Calculated properties

Within r2SCAN+D4, delafossite AlCuO2 (R-3m, no. 166) (remark: without LO-TO splitting) is found to have a highest-frequency Γ mode without LO–TO splitting of 780 cm⁻¹. When AlCuO2 (R-3m) is measured, the highest zone-centre phonon is 767.2 cm⁻¹ (rhombohedral delafossite, Raman spectroscopy). Within r2SCAN, Cs2Ge2O3 (R-3m, no. 166) is found to have a ΔHf of -1.5 eV atom⁻¹. HfZr2Pd (P4/mmm) was studied in HSE06 (remark: without LO-TO splitting), where its highest-frequency Γ mode without LO–TO splitting equals 174 cm⁻¹. Mo4Pt3Rh (Cmm2, no. 35) was studied in OFR2 (remark: doubtful: it includes the strain energy of another functional's geometry), where its ΔHf equals -0.3 eV atom⁻¹. Within r2SCAN+SOC, SrPdAg4 (F-43m) is found to have a ΔHf of -0.2 eV atom⁻¹. H6Rb3Rh (Fm-3m, no. 225) (-2.4% strain along the [110] axis, no transverse cell relaxation) was studied in PBEsol, where its energy relative to the unstrained structure equals 1.340 meV per atom and its uniaxial stress (tension positive) equals -1.152 GPa. Ga2In2LaY (P-3m1, no. 164) was studied in PET-OMAD-S (machine-learned potential), where its bulk modulus K equals 58 GPa. Within LDA, B3InN4 (P-43m, no. 215) is found to have a conduction-band effective mass of 0.87 mₑ. Within HSE06+D3(BJ), SnGe5P6 (Cm) (at 3 GPa) is found to have a density of states within about 0.4 eV of the Fermi energy of 0.054 states/eV per atom. Within SOGGA, BeCu2GeS3Se (Cm, no. 8) is found to have a mean atomic volume of 17 Å^3/atom. BaOSeZn (P6_3mc, no. 186) was studied in r2SCAN+D3(BJ), where its ΔHf equals -2.0 eV atom⁻¹. Within HSE06, Ag2CdGeS2Se2 (Fmm2, no. 42) (remark: doubtful) is found to have a direction-averaged hole mass mh (harmonic mean) of 0.349 mₑ. Within vdW-DF3-opt1, ordered CdI0.5Cl1.5 (Cm, no. 8) is found to have a computed minimum direct band gap of 2.131 eV. BNbW (Cmcm, no. 63) was studied in optB86b-vdW, where its density of states within about 0.2 eV of the Fermi energy equals 0.323 states/eV per atom. MgNi2O3 (C2/m, no. 12) was studied in HSE06, where its largest local magnetic moment (spin contribution) equals 1.708 μ_B. As5BGa4 (I-4m2, no. 119) (uniaxial [100] strain of +1%) was studied in revPBE0, where its computed minimum direct band gap equals 1.786 eV, its energy relative to the unstrained structure equals 0.891 meV per atom and its uniaxial stress (tension positive) equals 1.339 GPa.